Computed values

formula & space group & system & method & vacuum work function [eV] & observed \\
\hline
tetragonal In$_2$Ir(1 0 1) surface & I4/mcm & 10.7 Å film & HSE03+SOC & 4.35 & - \\
ScNiP & Pnma & (100) surface, 12.5 Å film & PBEsol & 4.67 & - \\
tetragonal Al$_2$CuNi$_3$(1 1 0) surface & P4/mmm & 6.1 Å film & MS-B86bl & 4.82 & - \\
monoclinic Mo$_7$V$_5$(1 0 0) surface & C2/m & 12.9 Å film & HSE12s & 4.64 & - \\
Ir2Co2NiAl5 & - & (110) film, about 8 Å thick ({101} on the underlying tetragonal axes) & r2SCAN & 4.44 & - \\
hexagonal AlAs$_2$Hf$_6$(10$\bar{1}$0) surface & P$\bar{6}$2m & 18.8 Å film & r2SCAN+SOC & 3.72 & - \\
hexagonal FeGaIr(10$\bar{1}$0) surface & P$\bar{6}$2m & 16.4 Å film & LDA & 4.99 & - \\
S$_3$Se$_3$TiZr$_2$ & - & Sn at the Zr position (Sn$_\text{Zr}$) (next to 3 S and 3 Se) in a sheet, 1 in 6 & PBEsol & 5.68 & - \\
trigonal AsHf$_4$PSb$_2$(11$\bar{2}$0) surface & P$\bar{3}$m1 & 3.8 Å film & PBEsol & 4.58 & - \\
V2Fe3Al & P4/mmm & (101) surface, 10.8 Å film & PBEsol & 3.89 & - \\
CaPtAuAl2 & P4/nmm & (100) surface, 8.6 Å film & optB88-vdW & 4.11 & - \\
Mo2Pd3 & I4/mmm & (110) surface, 3.8 Å film & PBEsol & 4.69 & - \\
Nb5Se2 & I4/mmm & sheet, 2 layers & rVV10 & 4.22 & - \\
monoclinic Au$_2$Sn$_2$Sr(0 1 0) surface & P2$_1$/m & 4.6 Å film & PBEsol & 3.46 & - \\
orthorhombic GaNiV$_4$(0 1 0) surface & Cmmm & 18.6 Å film & HSE06 & 4.99 & - \\
hexagonal Al$_3$RuSn$_2$Y$_3$(10$\bar{1}$0) surface & P$\bar{6}$2m & 18.6 Å film & vdW-DF2 & 3.12 & - \\
orthorhombic plutonium(0 1 0) surface & Fddd & 6.9 Å film & r2SCAN+SOC & 3.17 & - \\
tetragonal Ag$_4$CuLa$_5$(1 1 0) surface & P4/mmm & 7.8 Å film & r2SCAN & 2.95 & - \\
tetragonal RuTa$_2$(1 1 0) surface & P4/mmm & 4.5 Å film & r2SCAN & 4.49 & - \\
SrPdSb & P63/mmc & (11-20) surface, 6.7 Å film & HSE06 & 3.65 & - \\
GaMg$_4$Zn & - & thin film exposing the (110) face, about 12 Å thick & r2SCAN & 3.88 & - \\
MnP-type IrSi & Pnma & (010) surface, 9.7 Å film & vdW-DF3-opt1 & 5.05 & IrSi (Pnma): work function = 5.08 eV (photoemission in UHV) \\
monoclinic MoNb$_8$W$_2$(0 0 1) surface & C2/m & 12.2 Å film & r2SCAN & 3.91 & - \\
3C-IrO$_3$Sr(0 0 1) surface & - & 5.5 Å film & PBEsol & 4.26 & IrO3Sr (orthorhombic perovskite, Pnma): work function = 5.3 eV (film, XPS secondary electron cut-off) \\